First-principles data

According to DFT (PBEsol), rhombohedral Ga7PAs4Sb2 [R3m, #160] has a bulk modulus of 64 GPa.
According to SevenNet-l3i5+D3(BJ) (machine-learned potential), monoclinic Bi2TaAsO8 [P2/c, #13] has a shear modulus (Hill average) of 34.90 GPa, a Young's modulus (Hill average) of 95.41 GPa, a Poisson's ratio (Hill average) of 0.367, a longitudinal speed of sound in a polycrystal of 4.752 km/s, a transverse speed of sound in a polycrystal of 2.179 km/s and an elastic Debye temperature of 295.8 K.
At the GLLB-SC level, chalcopyrite copper gallium sulfide [I-42d, #122] (under uniaxial strain of -1% in the [110] direction) shows a mean electron effective mass of 0.18 electron masses. Measurements on unstrained CuGaS2 (I-42d) find an electron mass of 0.13 m_e (phase-shift-difference).
At the WC level, tetragonal CaZn2O3 [I-4m2, #119] (remark: doubtful) shows a hole mass (harmonic mean over directions) of 1.949 m_e.
At the r2SCAN meta-GGA level, trigonal Sc2Se [P-3m1, #164] shows a density of states within about 0.2 eV of the Fermi level of 0.939 states/eV per atom.
At the N12 level, hexagonal zinc telluride [P63mc, #186] shows a volume of 28.2 Å³ per atom. Experimentally, it has a volume of 27.59 Å³/atom (diffraction).
According to DFT (PBEsol), orthorhombic Hf4TiMo [Amm2, #38] (pressure: 8 GPa) has a density of states within about 0.2 eV of the Fermi level of 1.287 states/eV per atom.
According to mBJ, orthorhombic chromium disilicide [Fddd, #70] (applied [010]–[100] shear of +3.38%) has a median energy of the optical transitions of 2.467 eV.
At the r2SCAN meta-GGA level, trigonal CdBe7S5Se3 [P3m1, #156] shows a density of 3.558 g/cm³, a mean distance to the nearest neighbour of 2.162 Å, a lattice constant a of 3.594 Å, a lattice constant c of 23.89 Å and a mean distance from the Be site to its 4 nearest neighbours of 2.185 Å.
At the DFT (PBEsol) level, In2Al3As4Sb [Imm2] (remark: without LO-TO splitting) shows a highest zone-center phonon frequency of 353 cm⁻¹.
According to PET-OMat-S (machine-learned potential), tetragonal Al8P2As4BiSb [I-42m, #121] has a shear modulus (Hill average) of 35.85 GPa, a Young's modulus (Hill average) of 90.55 GPa, an elastic constant C11 of 97.90 GPa, an elastic constant C12 of 45.60 GPa, an elastic constant C13 of 47.73 GPa and an elastic constant C33 of 94.82 GPa.
According to PBEsol+SOC, VMnCoPt [Pmmm] (remark: doubtful) has a net magnetic moment of 0.32 μB per atom.
At the HSE06 hybrid DFT level, monoclinic MgVPO6 [Cm, #8] shows a volume of 12.1 Å³ per atom.
According to DFT-LDA, tetragonal KLiZnS2 [I-4m2, #119] (using the RbLiZnS2 cell parameters) has a computed smallest direct gap of 2.264 eV.
At the PBEsol+DMFT level, rhombohedral Nb2GeSe2 [R-3m, #166] (under uniaxial strain of -3.6% in the [1-100] direction) shows a largest lasting moment of a d shell in the paramagnet of 0.110 μB, a largest instantaneous moment of a d shell of 1.730 μB and a mass enhancement of the quasiparticles of 1.116.
According to SevenNet-0+D3(BJ) (machine-learned potential), tetragonal BaAgAsO4 [P-42c, #112] has a formation energy of -1.55 eV per atom.
At the r2SCAN meta-GGA level, W4Mo3 [I4/mmm] (+2% uniaxial strain along [110], other dimensions held) shows a computed band gap of 0.00 eV.
At the HSE06 hybrid DFT level, tetragonal Sn4HgSe5 [I4/m, #87] shows a computed band gap of 0.00 eV.
At the BLYP level, hexagonal HfFe6Ge6 [P6/mmm, #191] ((10-10)-plane biaxial strain: -1.6%) shows a density of states within about 0.4 eV of the Fermi level of 0.975 states/eV per atom, a spin polarisation near the Fermi level of -37.53 % and a largest spin moment on one atom of 1.442 μB. In experiments on unstrained HfFe6Ge6 (P6/mmm), the ordered moment is 1.9 μB (for Fe, powder neutron diffraction at low temperature).
At the r2SCAN meta-GGA level, orthorhombic CoPtO3 [Cmmm, #65] shows a net magnetic moment of 0.40 μB per atom.
At the HSE06 hybrid DFT level, delafossite copper aluminum oxide [R-3m, #166] (under uniaxial strain of -2% in the [0001] direction) shows a mean transverse strain of 0.499 %.
According to rVV10, rhombohedral COTe [R3m, #160] (ε = +2% along [11-20], all other strain components zero) has an energy relative to the unstrained cell of 0.390 meV/atom and a uniaxial stress, positive in tension of 0.231 GPa.
According to rVV10, orthorhombic chromium(II) bromide [Cmc21, #36] (remark: not the ground state) has a shear modulus (Hill average) of 10.05 GPa, a Young's modulus (Hill average) of 26.02 GPa, a largest spin moment on one atom of 3.641 μB and a Poisson's ratio (Hill average) of 0.294.
At the DFT (PBEsol) level, tetragonal Fe6PtPdNi2 [P4mm, #99] ((001)-plane biaxial strain: -4.5%) shows a volume of 11.8 Å³ per atom.
According to r2SCAN meta-GGA, NiPtPd4Au2 [I4/mmm] has a net magnetic moment of 0.33 μB per atom.
At the WC level, LaSH [P-6m2] shows a lowest optical phonon at the zone centre (negative if imaginary) of 207.3 cm⁻¹.
At the rVV10 level, rhombohedral iron(III) iodide [R-3, #148] (using the RuI3 cell parameters) shows a computed band gap of 0.00 eV.
At the MS-B86bl level, tetragonal BaNdV2O5 [P4/mmm, #123] (using the BaNdMn2O5 cell parameters) shows a largest spin moment on one atom of 2.873 μB.
According to DFT (PBEsol), monoclinic Sr2InBiO2Te3 [Cm, #8] has a formation energy of -1.40 eV per atom.
At the HSE06 hybrid DFT level, cubic Sr2MnNbO6 [Fm-3m, #225] (I4/mmm starting geometry) shows a largest spin moment on one atom of 3.800 μB.
At the MGGAC level, tetragonal ordered Hf0.5Zr0.5IrCoTl [P-4m2, #115] shows a net magnetic moment of 0.28 μB per atom.
According to r2SCAN meta-GGA, SnNi3S4 [P-43m] has a Poisson's ratio (Hill average) of 0.300, a longitudinal speed of sound in a polycrystal of 4.128 km/s, a transverse speed of sound in a polycrystal of 2.208 km/s and an elastic Debye temperature of 283.7 K.